First-principles data

| compound | space group | system | theory | remark | result | measured |
|---|---|---|---|---|---|---|
| SiC | P63mc | +0.8% biaxial strain in the (0001) plane | Tersoff (force field) | - | volume per atom 10 Å³/atom | unstrained SiC (R3m): volume = 10.33 Å³/atom (diffraction) |
| Ir2PtPdSi4 | Pm | - | LAK | - | enthalpy of formation -0.6 eV/atom | - |
| Ti2AlC MAX phase | - | P = 12 GPa | r2SCAN | - | DOS within ~0.2 eV of E_F 0.321 states/eV per atom | - |
| Co3Ag | P-6m2 | on the lattice of Co3Pd | PBEsol | - | mean nearest-neighbour (NN) spacing 2.427 Å; mean bond length between the Ag site and its 12 nearest neighbours 2.623 Å | - |
| TiNbBr6 | Fm-3m | at 1 GPa | PBEsol | - | volume per atom 32 Å³/atom | - |
| Tl2SbBi | P4/mmm | - | LDA | - | DOS within ~0.2 eV of E_F 0.472 states/eV per atom; G_Hill 14.17 GPa; Young's modulus E in the Hill approximation 38.75 GPa | - |
| K2GaBO4 | F-43m | - | r2SCAN+SOC | - | volume per atom 13 Å³/atom | - |
| orthorhombic Pb2BiNbO6 | Amm2, orthorhombic | ε_biax = -1% in the (010) plane | RPBE | doubtful: it relaxed to a cell whose proportions differ from the given one's by over 8% | volume per atom 19 Å³/atom | - |
| trigonal platinum disulphide | P-3m1, trigonal | ε_biax = +1% in the (0001) plane | r2SCAN+rVV10 | doubtful: it relaxed to a cell whose proportions differ from the given one's by over 8%; without LO-TO splitting | highest phonon wavenumber at q = 0 (without LO–TO splitting) 339 1/cm | PtS2 (P-3m1): highest zone-centre phonon = 343 cm⁻¹ (film, Raman) |
| NbTi3Si2Ge2 | Pmmm | - | RPBE | - | DOS within ~0.2 eV of E_F 0.593 states/eV per atom | - |
| trigonal CaCdZnO3 | P3m1, trigonal | - | SevenNet-l3i5 (machine-learned potential) | - | enthalpy of formation -1.7 eV/atom | - |
| orthorhombic LuVIn | Fmm2, orthorhombic | ε_biax = +1.5% in the (010) plane | revPBE | - | net magnetic moment μ 0.0 μB/atom | - |